Computed values

When Sr4AsP (Cmcm) is calculated with r²SCAN, the ρ_calc is 3.947 g/cm^3, the avg. NN distance rNN is 3.143 Å, the a is 6.782 Å, the length of lattice vector b is 16.69 Å, the c-axis lattice parameter is 6.785 Å and the P-site bond length averaged over the 9 nearest neighbours is 3.342 Å.
We ran HSE06 on orthorhombic osmium diboride and found that its computed energy gap is 0.00 eV. When OsB2 (Pmmn) is measured, the band gap is 0 eV (a metal, no gap).
We ran LDA on AlAuPd2 (P4/mmm) and found that its bulk modulus B0 is 197 GPa.
When Rb2CdF6 (Fm-3m) is calculated with vdW-DF-cx, the volume is 18.1 Å³/atom.
When AgLiB2S4 (I-4) is calculated with AFQMC, the cohesion energy is 4.242 eV atom⁻¹.
We ran MEAM (force field) on Fe3Al (Fm-3m) and found that its volume is 11.9 Å³/atom.
When MnZnSi (I4/mmm) is calculated with PBEsol+SOC (remark: doubtful), the magnetic moment is 0.13 μ_B/atom.
We ran PBEsol on Ga4MgO7 (C2/c) (at 1.5 gigapascals) and found that its minimum optical phonon frequency ω_min at the Γ point (imaginary modes negative) is 49.41 1/cm, its average ε∞ is 3.500 and its n∞ (orientational average) is 1.871.
We ran r²SCAN on chalcopyrite silver indium sulfide (+1% axial strain in the [100] direction) and found that its energy difference ΔE with respect to the unstrained lattice is 0.191 meV atom⁻¹ and its uniaxial stress (+ tensile, − compressive) is 0.253 GPa.
We ran PBEsol on Cd3Mg2Se5 (Cm) (remark: doubtful) and found that its average ε∞ is 6.288 and its n∞ (orientational average) is 2.508.
We ran HSE06 on Zn2PdBa (R3m) and found that its computed energy gap is 0.00 eV.
When trirutile-type magnesium tantalate (-1.6% axial strain in the [110] direction) is calculated with MACE-MPA-0+D3(BJ) (machine-learned potential), the energy difference ΔE with respect to the unstrained lattice is 3.338 meV atom⁻¹ and the uniaxial stress (+ tensile, − compressive) is -5.853 GPa.
We ran PBEsol on BiCu2CsCl6 (R-3) (at 1 gigapascals) and found that its computed energy gap is 2.15 eV.
We ran LDA on Cd2AgSc (Fm-3m) and found that its electronic DOS in a window of about ±0.2 eV centered on the Fermi energy is 0.417 states/eV per atom, its Fermi-surface average of vF is 5.769 10⁵ m/s, its Voigt–Reuss–Hill shear modulus is 31.37 GPa, its E_Hill is 85.08 GPa, its elastic modulus C11 is 109.7 GPa and its elastic modulus C12 is 93.02 GPa.
We ran HSE06 on MgAuCsTe2 (Cmme) and found that its computed lowest direct band-gap energy E_dir is 3.183 eV.
When Ni2Rh4Ti2B (I4/mmm) is calculated with PBEsol, the enthalpy of formation is -0.65 eV atom⁻¹.
We ran PET-MAD-S 1.6 (machine-learned potential) on LaTeF (P4/nmm) and found that its bulk modulus B0 is 71 GPa.
We ran LDA on Rb3TeF (Pm-3m) and found that its volume is 31.0 Å³/atom.
We ran DSH on TiCs2F4Cl2 (C2/m) (-1.6% isotropic strain within the (001) plane) and found that its computed energy gap is 8.01 eV.
When Ag2CuSiS4 (I-4) is calculated with SevenNet-l3i5 (machine-learned potential), the Voigt–Reuss–Hill shear modulus is 13.53 GPa, the E_Hill is 38.02 GPa, the elastic modulus C11 is 78.20 GPa, the elastic modulus C12 is 64.96 GPa, the elastic modulus C13 is 59.31 GPa and the elastic modulus C33 is 76.06 GPa.
When BaSr2CdTe4 (P2/m) is calculated with r²SCAN, the Cd-site bond length averaged over the 6 nearest neighbours is 3.238 Å.
When PS2 (P21) is calculated with r2SCAN+D3(BJ), the maximum zone-centre phonon frequency ω_max of the modelled cell is 496.1 1/cm.
We ran PBEsol on SrBaAsI (R3m) (remark: doubtful) and found that its average ε∞ is 6.398 and its n∞ (orientational average) is 2.529.
When Sn2Ti3S5Se5 (P3m1) is calculated with rVV10, the volume is 22.9 Å³/atom.
We ran r2SCAN+D3(BJ)-ATM on GaInNa2Se4 (I-4) and found that its average ε∞ is 4.943, its n∞ (orientational average) is 2.223 and its ne − no is 0.010.
We ran PBEsol on β-tin (I41/amd) and found that its electronic DOS in a window of about ±0.4 eV centered on the Fermi energy is 0.497 states/eV per atom.
We ran PBEsol on L12 InPt3 (Pm-3m) (+2.4% axial strain in the [001] direction) and found that its minimum optical phonon frequency ω_min at the Γ point (imaginary modes negative) is 97.41 1/cm.
When aluminum sulfide (C2/m) is calculated with PET-MAD-S 1.6+D3(BJ) (machine-learned potential), the average κL at room temperature is 9.132 W/m-K and the Tr(κL)/3 at room temperature with zero isotopic mass variance is 9.178 W/m-K.
When In3Rh2Sc3 (P-62m) is calculated with TM, the enthalpy of formation is -0.68 eV atom⁻¹.
When Sn3NbS8 (P-3m1) is calculated with BEEF-vdW (remark: without LO-TO splitting), the maximum zone-center phonon frequency (no LO-TO splitting) is 324 1/cm.
When PtCo3Mg4Sb4 (P-43m) is calculated with HISS, the electronic DOS in a window of about ±0.4 eV centered on the Fermi energy is 0.482 states/eV per atom, the maximum zone-centre phonon frequency ω_max of the modelled cell is 303.5 1/cm and the energy of mixing ΔE_mix (reference states: MgCoSb and MgPtSb, both in space group F-43m) is 0.356 meV atom⁻¹.
When tellurium disulfide (C2) (+3.6% biaxial strain in (100), no Poisson relaxation) is calculated with r2SCAN+D4, the energy difference ΔE with respect to the unstrained lattice is 13.91 meV atom⁻¹ and the mean in-plane normal stress in the tension-positive convention is 2.175 GPa.